DFT results

We ran HSE06 on KScHf2O6 (space group Amm2) and found that its calculated bandgap energy is 5.15 eV.
We ran r²SCANh on zinc-blende HgSe and found that its calculated bandgap energy is 0.00 eV. In experiments on it, the band gap is 0.0 eV (zero-gap material).
We ran PBE on rhombohedral BaTiO3 (space group R3m) and found that its calculated bandgap energy is 2.57 eV. In experiments on BaTiO3 (tetragonal perovskite), the band gap is 3.2 eV (approximate value).
When Sr6SiGeO2 (space group Imm2) is calculated with HSE06@PBE, the calculated bandgap energy is 0.78 eV.
When Y3Sc2InN6 (space group Cm) (+2% biaxial strain in the (001) plane) is calculated with PBEsol, the calculated bandgap energy is 0.40 eV.
When Sr2ScNbO6 (space group P4/mmm) is calculated with r2SCAN, the calculated bandgap energy is 1.10 eV.
When Sn2GeSi (space group R3m) is calculated with r²SCAN+rVV10, the calculated bandgap energy is 0.00 eV.
When Y2CdSe4 (space group P3m1) (P3m1 order with 50% unlike pairs) is calculated with PBE0@PBE, the calculated bandgap energy is 2.09 eV.
We ran WC on HfTiC2 (space group P4/mmm) and found that its calculated bandgap energy is 0.00 eV.
When Li2TaAsO6 (space group R3) (+2.4% biaxial strain in the (0001) plane) is calculated with PBE, the calculated bandgap energy is 2.58 eV.
When GdCuPb (space group P63/mmc) is calculated with LDA (VWN), the calculated bandgap energy is 0.00 eV.
We ran r²SCAN+D4 on MgCu7S6Se2 (space group P3m1) and found that its calculated bandgap energy is 0.00 eV.
When Al8O8TeSe3 (space group C2/m) is calculated with r2SCAN, the calculated bandgap energy is 0.21 eV.
When Li2TaNbO6 (space group C2) is calculated with PBE0@PBE, the calculated bandgap energy is 6.47 eV.
We ran r2SCAN on Li2HN (space group R3m) and found that its calculated bandgap energy is 3.23 eV.
When CdZn3S4 (space group Pm) is calculated with PBE0@PBE, the calculated bandgap energy is 3.70 eV. In experiments on Cd0.25Zn0.75S (alloy, P63mc), the band gap is 3.2 eV (film, optical absorption).